In1 Si1 Te3, freestanding sheet, isotropic in-plane strain of -1.5% by GW (G0W0@r²SCAN) → calculated smallest direct gap 1.990 eV
Ge1 O8 Zr3 in I-42m, #121, [001] axis strained uniaxially by -1.6% by HSE06 → calculated smallest direct gap 5.931 eV, strain-induced change in total energy 2.894 meV/atom, stress along the uniaxial loading direction (positive for tension) -5.107 GPa
Ge1 H8 in I-4m2, #119, pressure: 1 GPa by DD-RSH-CAM → calculated smallest direct gap 10.28 eV
Li1 O1 Tl1 in C2/m, #12 by r2SCAN → calculated smallest direct gap 1.008 eV
Cd3 Hg2 S8 Zn3 in P3m1, #156, [0001] axis strained uniaxially by -1.5% by r²SCANh → calculated smallest direct gap 1.633 eV
triclinic magnesium pyrovanadate by M06-SX → calculated smallest direct gap 5.270 eV
C4 Cs1 Cu2 K1 in P4/mmm, #123, biaxially strained by +0.5% in the (001) plane by PBEsol → calculated smallest direct gap 1.729 eV
Br2 Li4 O1 in I4/mmm, #139, biaxially strained by +1% in the (110) plane by r²SCANh → calculated smallest direct gap 6.291 eV
Ge1 Si1 in P-6m2, #187, +1.5% (10-10) biaxial strain, out-of-plane dimension fixed by GW (G0W0@r²SCAN) → calculated smallest direct gap 1.329 eV
Ga2 S2 Se1 Te1 Zn1 in P1, #1, [001] axis strained uniaxially by +0.8% by SCAN+rVV10 → calculated smallest direct gap 1.860 eV
Sb4 Si1 Te7 in P-3m1, #164, biaxially strained by +1.2% in the (0001) plane by HSE06 → calculated smallest direct gap 0.463 eV
C6H8O4 in P1, #1, pressure: 3 GPa by rVV10 → calculated smallest direct gap 3.115 eV
orthorhombic antiperovskite Sr3SiO, under +6.75% shear between [010] and [001] by PBEsol0 → calculated smallest direct gap 1.339 eV; vs observed: Sr3SiO (Pnma): optical gap = 0.84 eV (from a Tauc plot for a direct gap, at room temperature, by diffuse reflectance, on a pressed powder)
Al1 In1 Te2 in Cm, #8, +3% strain along [100], no Poisson relaxation by LDA → calculated smallest direct gap 0.657 eV
ScZn3AlO6 in R3m, -0.75% biaxial strain in the (11-20) plane by HSE06 → calculated smallest direct gap 3.873 eV, strain-induced change in total energy 1.203 meV/atom, avg. in-plane stress (+ = tension) -2.073 GPa
Ag2 Ge1 Mg1 S4 in I-42m, #121 by HSE06 → calculated smallest direct gap 2.368 eV, direction-averaged hole mass m_h (harmonic mean) 2.512 m0